Within evGW@r2SCAN, SiC2N4 (space group Pn-3m) (remark: doubtful: the step to a band edge, which was taken from another method's bands, may not hold here) is found to have a calculated smallest direct gap of 7.013 eV. Within r2SCAN0, As₃B₄GaPSb (space group P1) (at 3 GPa) is found to have a calculated smallest direct gap of 3.195 eV. Within optPBE-vdW, ordered GeSe₀.₇₅Te₀.₂₅ (space group Pm) (+0.8% uniaxial strain along [010]) is found to have a calculated smallest direct gap of 0.775 eV. S₄SbSr (space group P1̄) (+3% biaxial strain in the (001) plane) was studied in DFT-r2SCAN, where its calculated smallest direct gap equals 1.339 eV. SrCaTi2O6 (space group P4/mmm) was studied in DFT-PBEsol, where its calculated smallest direct gap equals 2.125 eV. Within mBJ, CaO₃Zn₂ (space group Immm) is found to have a calculated smallest direct gap of 3.806 eV. Within TPSS, GeSe₂ (space group Fdd2) (+2.4% biaxial strain in the (100) plane) is found to have a calculated smallest direct gap of 1.791 eV. Experiment gives unstrained GeSe2 (P21/c) a band gap of 2.74 eV (at an unstated temperature). Ba3V2O8 (space group R-3m) (-2% biaxial strain in the (0001) plane) was studied in DFT (LDA), where its calculated smallest direct gap equals 3.996 eV. Experiment gives unstrained Ba3V2O8 (R-3m) a band gap of 3.8 eV (powder, diffuse reflectance). C₁₈H₄F₄N₄S₄ (space group P1̄) (at 3 GPa) was studied in HISS, where its calculated smallest direct gap equals 2.402 eV and its hole mass (harmonic mean over directions) equals 1.314 m_e. Within DFT-HSE06, LiTaO2 (space group P63/mmc) is found to have a calculated smallest direct gap of 2.561 eV. Within CAM-B3LYP, CuSc₃Se₇Sn (space group P6₃) is found to have a calculated smallest direct gap of 4.581 eV. Cl₆OSTi (space group P1̄) (-2% biaxial strain in the (001) plane) was studied in DFT (LDA), where its calculated smallest direct gap equals 2.264 eV.